compound & symmetry & case & theory & remark & result & observed \\
\hline
SnGe & P63mc & +1.6% uniaxial strain along [11-20] & DFT (PBE) & - & lowest zone-center optical phonon frequency (negative if imaginary) 37.27 1/cm & - \\
KFeSe$_2$ & C2/c, monoclinic & +2% biaxial strain in the (001) plane & DFT (PBEsol) & - & largest local magnetic moment (spin contribution) 2.646 Bohr magnetons; E$_{strained}$ − E$_{unstrained}$ 2.313 meV atom⁻¹; mean in-plane stress (negative in compression) 0.689 GPa & unstrained KFeSe2 (C2/c): ordered moment = 3 μB (powder, for Fe, neutron diffraction) \\
ordered Ge$_{0.5}$Si$_{0.5}$O$_2$ & C222$_1$, orthorhombic & +2% biaxial strain in the (001) plane & MACE-MPA-0 (machine-learned potential) & - & volume per atom 16.3 Å³ per atom & - \\
LaInSb & I4$_1$md, tetragonal & - & DFT (r2SCAN) & - & volume per atom 31.2 Å³ per atom & - \\
Ca3P2 & P-3m1 & - & DFT (PBEsol) & - & volume per atom 25.3 Å³ per atom & - \\
ordered CdS$_{0.5}$Se$_{0.5}$ & P$\bar{4}$m2, tetragonal & +2% uniaxial strain along [100], other dimensions held & PET-OMat-S (machine-learned potential) & without LO-TO splitting & top zone-centre optical mode 227 1/cm & - \\
InVO4 & Cmmm & - & HSEsol & - & calculated VBM–CBM gap 1.99 eV & - \\
TiWVC$_2$ & R3m, rhombohedral & +3.6% biaxial strain in the (0001) plane & DFT (r2SCAN) & - & strain along the (0001) plane normal -2.207 % & - \\
HfWSbP & Imm2, orthorhombic & -1.2% biaxial strain in the (001) plane & PET-MAD-S 1.6 (machine-learned potential) & - & volume per atom 18.6 Å³ per atom & - \\
anatase-type SnO2 & I41/amd & - & DFT (PBEsol) & - & orientationally averaged effective hole mass (harmonic average) 3.342 m0 & - \\
MgAg$_6$Cl$_8$ & Fm$\bar{3}$m, cubic & +1.6% biaxial strain in the (110) plane, other dimensions held & DFT (PBEsol) & - & ⟨d$_{NN}$⟩ 2.635 angstrom; shortest Cl–X distance (X in the first shell) 2.526 angstrom; longest center-to-vertex distance in the Cl coordination polyhedron 2.795 angstrom & - \\
MgHgSnGeO6 & R3 & - & SevenNet-l3i5 (machine-learned potential) & - & B$_0$ 127 GPa & - \\